With revPBE, we obtain for Li2Mo2O5(SeO3)2 (Pmn21) an E_f of -1.5 eV atom⁻¹.
Calculations on hexagonal NbB2 with SCAN yield an E_f of -0.7 eV atom⁻¹. In experiments on it, the formation enthalpy is -251 kJ/mol, or -0.8671 eV/atom (298 K).
With hybrid DFT (HSE06), we obtain for B2 TlCl an E_f of -1.0 eV atom⁻¹. In the lab, it shows a formation enthalpy of -203.7 kJ/mol (cubic).
Calculations on danburite (CaSi2B2O8) with HSEsol yield an E_f of -3.0 eV atom⁻¹.
Calculations on zinc-blende InAs with DFT (PBE) yield an E_f of -0.2 eV atom⁻¹. In experiments on it, the formation enthalpy is -0.304 eV/atom (298 K).
Calculations on Ti2Ag (I4/mmm) with DFT (PBEsol) yield an E_f of -0.1 eV atom⁻¹. Experiment gives it a formation enthalpy of -6.901 kJ/mol (powder, direct synthesis calorimetry).
Calculations on rhodochrosite (MnCO3) (R-3c) with optB86b-vdW yield an E_f of -1.5 eV atom⁻¹. Experiment gives it a formation enthalpy of -894.1 kJ/mol (rhodochrosite, 298.15 K).
Calculations on Na2In2GeS6 (Cc) with RPBE yield an E_f of -0.7 eV atom⁻¹.
With DFT (PBEsol), we obtain for triclinic TlSbS2 an E_f of -0.3 eV atom⁻¹.
Calculations on tetragonal Ni3P with PET-OMat (a learned potential that was trained on PBE), at its own relaxed structure and not DFT's yield an E_f of -0.4 eV atom⁻¹. In experiments on it, the formation enthalpy is -52.57 kcal/mol (298 K).
Calculations on Pd2Si (P-62m) with DFT (r2SCAN) yield an E_f of -0.7 eV atom⁻¹. Experiment gives it a formation enthalpy of -240 kJ/mol (298 K).
Calculations on α-BeH2 with r²SCANh yield an E_f of -0.1 eV atom⁻¹. In experiments on BeH2 (phase not stated), the formation enthalpy is -4.6 kcal/mol (298.15 K).
With r²SCAN+rVV10, we obtain for AlSb (F-43m) an E_f of -0.2 eV atom⁻¹. Experimentally, AlSb (F-43m) has a formation enthalpy of -50.2 kJ/mol (cubic, 298 K).
With revPBE, we obtain for rock-salt RbF (Fm-3m) an E_f of -2.6 eV atom⁻¹. Experiment gives it a formation enthalpy of -133 kcal/mol (298 K).
Calculations on NaGe3P3 (Pmc21) with DFT (r2SCAN) yield an E_f of -0.2 eV atom⁻¹.
Calculations on Ba2NiWO6 (Fm-3m) with B3LYP yield an E_f of -2.6 eV atom⁻¹.